Simulation summary

| formula | symmetry | case | method | remark | result | experiment |
|---|---|---|---|---|---|---|
| InS<sub>2</sub>Sb | C2/m | - | SOGGA | - | cell volume per atom 25.5 Å^3/atom | - |
| cubic GeSe | - | at p = 2 GPa | rev-vdW-DF2 | - | computed VBM–CBM gap 0.00 eV | GeSe (orthorhombic, Pnma) at ambient pressure: band gap 1.1 eV (indirect) |
| SrPtAl | P213 | on the lattice of SrPtGa | DFT (r2SCAN) | - | electronic density of states near the Fermi level (within about 0.4 eV) 0.479 states/eV per atom | - |
| S<sub>8</sub>Ta<sub>2</sub>VW | Imm2 | at p = 0.5 GPa | rev-vdW-DF2 | - | electronic density of states near the Fermi level (within about 0.4 eV) 0.567 states/eV per atom | - |
| Cs<sub>2</sub>I<sub>6</sub>LiY | Fm-3m | uniaxial strain ∥ [110]: +2%, transverse dimensions constant | B1WC | - | computed minimum direct band gap 4.002 eV; strain-induced change in total energy 1.091 meV per atom; uniaxial stress σ (positive in tension) 0.496 GPa | - |
| CNZr<sub>4</sub> | I-4m2 | - | MACE-MPA-0 (machine-learned potential) | - | formation enthalpy -0.91 eV/atom | - |
| Mg3Hg3Se5Te | C2/m | - | MACE-MPA-0 (machine-learned potential) | - | formation enthalpy -0.56 eV/atom | - |
| CuF<sub>6</sub>Sr<sub>2</sub> | Cmce | uniaxially strained by +0.5% along [100] | DFT (r2SCAN) | - | cell volume per atom 15.0 Å^3/atom | unstrained CuF6Sr2 (Cmce): volume 14.88 Å³/atom (diffraction) |
| Sc2RuNi | P4/mmm | - | DFT (r2SCAN) | - | cell volume per atom 15.9 Å^3/atom | - |
| Co<sub>3</sub>Mn<sub>4</sub>Pd | P4/mmm | - | DFT (r2SCAN) | - | electronic density of states near the Fermi level (within about 0.2 eV) 0.664 states/eV per atom; spin polarization P close to the Fermi level 72.73 %; G<sub>Hill</sub> 94.84 GPa; aggregate Young's modulus Y (VRH) 241.7 GPa; c<sub>11</sub> 281.3 GPa; c<sub>12</sub> 129.0 GPa | - |
| Li3LaAs2 | P-3m1 | - | DFT-PBEsol | - | formation enthalpy -1.03 eV/atom | - |
| AgF<sub>2</sub>H | P6<sub>3</sub>/mmc | (0001) in-plane biaxial strain of +0.8% | DFT (r2SCAN) | doubtful | hole eff. mass (directional harmonic avg.) 5.521 m_e | - |